Calculated properties

CaSO$_{4}$ (I4$_{1}$/amd, tetragonal) was studied in r2SCAN meta-GGA, where its computed E$_{g}$^dir equals 6.79 eV.
Within HSE06 hybrid DFT, BaTiSi$_{3}$O$_{9}$ (P6$_{3}$, hexagonal) is found to have a computed E$_{g}$^dir of 5.27 eV.
NaAgF$_{4}$ (I4/mcm, tetragonal) was studied in HSE06 hybrid DFT, where its computed E$_{g}$^dir equals 3.54 eV.
Within HSE06 hybrid DFT, MgCdS2 (R-3m) is found to have a computed E$_{g}$^dir of 2.63 eV, a volumetric mass density of 4.40 g/cm³ and a signed distance to the hull of all other phases (positive above) of 86 meV/atom.
Ba$_{3}$In$_{2}$WO$_{9}$ (P$\bar{3}$m1, trigonal) was studied in HSE06 hybrid DFT, where its computed E$_{g}$^dir equals 3.89 eV.
Within HSE06 hybrid DFT, NaBeAlN$_{2}$ (P2/m, monoclinic) is found to have a computed E$_{g}$^dir of 3.99 eV.
NaCuS (Pnma, orthorhombic) was studied in HSE06 hybrid DFT, where its computed E$_{g}$^dir equals 1.74 eV.
KGaH$_{4}$ (I4$_{1}$/amd, tetragonal) was studied in HSE06 hybrid DFT, where its computed E$_{g}$^dir equals 5.65 eV.
Within HSE06 hybrid DFT, PbHfO3 (R3c) is found to have a computed E$_{g}$^dir of 4.18 eV, a volumetric mass density of 9.98 g/cm³ and a signed distance to the hull of all other phases (positive above) of 31 meV/atom. Measurements on PbHfO3 (perovskite, Pbam) find a band gap of 3.4 eV (optical measurement).
Within r2SCAN meta-GGA, BiGaO3 (Pc) is found to have a computed E$_{g}$^dir of 3.48 eV.
InCrS$_{3}$ (R3c, rhombohedral) was studied in r²SCAN+rVV10, where its computed E$_{g}$^dir equals 1.25 eV.
Within HSE06 hybrid DFT, MgBe4S5 (I-4) is found to have a computed E$_{g}$^dir of 4.66 eV.
Cd(OH)2 (P-3m1) was studied in HSE06 hybrid DFT, where its computed E$_{g}$^dir equals 3.79 eV.
Li$_{3}$SrCuN$_{2}$ (I4$_{1}$md, tetragonal) was studied in r2SCAN meta-GGA, where its computed E$_{g}$^dir equals 0.70 eV.
Within r²SCAN+rVV10, SrSnSe$_{2}$ (C2/c, monoclinic) is found to have a computed E$_{g}$^dir of 1.01 eV.
Within HSE06 hybrid DFT, LiCrSnSe4 (P2/m) is found to have a computed E$_{g}$^dir of 1.46 eV.
Mg$_{2}$ZnBN$_{3}$ (P6$_{3}$/mmc, hexagonal) was studied in HSE06 hybrid DFT, where its computed E$_{g}$^dir equals 2.10 eV.
Within HSE06 hybrid DFT, Cs$_{2}$HfF$_{6}$ (P$\bar{3}$m1, trigonal) is found to have a computed E$_{g}$^dir of 9.68 eV.
Within HSE06 hybrid DFT, AgHgGaSe$_{3}$ (Cc, monoclinic) is found to have a computed E$_{g}$^dir of 0.97 eV.
Within HSE06 hybrid DFT, glaserite-type Tl2MoO4 (P-3m1) is found to have a computed E$_{g}$^dir of 4.05 eV.
Within HSE06 hybrid DFT, SrTiCl$_{6}$ (P$\bar{1}$, triclinic) is found to have a computed E$_{g}$^dir of 3.56 eV.
NaBePO4 (sodium beryllium phosphate) (P21/c) was studied in HSE06 hybrid DFT, where its computed E$_{g}$^dir equals 7.45 eV.
NaSbTe$_{2}$ (Cc, monoclinic) was studied in HSE06 hybrid DFT, where its computed E$_{g}$^dir equals 0.90 eV. When NaSbTe2 (alloy, Fm-3m) is measured, the band gap is 0.47 eV.
Nd$_{2}$CoAlO$_{6}$ (P2$_{1}$/m, monoclinic) was studied in r²SCAN+U (remark: 4f levels left out), where its computed E$_{g}$^dir equals 2.03 eV.